## LiInSe2 (space group R-3m)
HSE06 hybrid DFT results
calculated bandgap: 1.64 eV
experiment: LiInSe2 (Pna21): band gap 2.85 eV

## UMgOs2 (space group Fm-3m)
DFT (PBE) results
largest atomic magnetic moment: 0.86 Bohr magnetons
saturation magnetisation μ_0M_s: 0.14 T
absolute value of the spin polarization at EF: 63 %
energy of the lowest non-ferromagnetic order relative to the ferromagnetic state: 15 meV per magnetic atom

## CsLiZnO2 (space group I-4m2)
HSE06 hybrid DFT results
volume per atom: 15.3 Å3/atom

## LiAsO3 (space group R3c), nonmagnetic calculation
HSE06 hybrid DFT results
heat of formation: -1.46 eV atom⁻¹

## Ba3HfNb2O9 (space group P-3m1)
r2SCAN meta-GGA results
remark: the magnetic order is undecided
net magnetization: 0.00 μB/atom

## CaC2-II (space group C2/c)
HSE06 hybrid DFT results
heat of formation: -0.02 eV atom⁻¹
experiment: CaC2 (C11, I4/mmm): formation enthalpy -59.8 kJ/mol (298 K)

## TlAgSe (space group P4/nmm)
r2SCAN+rVV10 results
ρ_calc: 8.67 g/cm³
cohesive energy: 3.04 eV atom⁻¹
experiment: TlAgSe (TiNiSi type, Pnma): density 8.93 g/cm³ (X-ray diffraction)

## Co2(AsO4)Cl (space group P21/m)
r2SCAN+U results
volume per atom: 14.1 Å3/atom
experiment: volume 13.98 Å³/atom (diffraction)

## Hf2GeO6 (space group C2/c)
DFT (PBE) results
ρ_calc: 8.75 g/cm³
ΔE vs. competing phases: 76 meV per atom
cohesive energy: 6.69 eV atom⁻¹

## AsHF6 (space group P-1)
r2SCAN+D4 results
volume per atom: 11.9 Å3/atom

## Li2RhH3 (space group Cmmm)
r2SCAN meta-GGA results
ρ_calc: 4.12 g/cm³
ΔE vs. competing phases: 24 meV per atom
cohesive energy: 3.02 eV atom⁻¹
density of states at the Fermi level: 0.13 per eV per atom

## rutile MgF2
r2SCAN meta-GGA results
calculated bandgap: 8.07 eV
experiment: band gap 12.2 eV

## K2BiTaO6 (space group R-3m)
HSE06 hybrid DFT results
calculated lowest direct bandgap: 1.12 eV

## NaNiO2 (space group P21/c)
r2SCAN+U results
remark: the magnetic order is undecided
largest atomic magnetic moment: 1.01 Bohr magnetons
saturation magnetisation μ_0M_s: 0.00 T
energy of the lowest non-ferromagnetic order relative to the ferromagnetic state: -1 meV per magnetic atom
experiment: NaNiO2 (monoclinic Jahn-Teller distorted layered structure, C2/m): ordered moment 1 μB (powder, for Ni, neutron diffraction)

## Na6MgO4 (space group P63mc)
r2SCAN meta-GGA results
volume per atom: 13.1 Å3/atom

## LaBi3O6 (space group P31c)
DFT (PBE) results
calculated lowest direct bandgap: 1.82 eV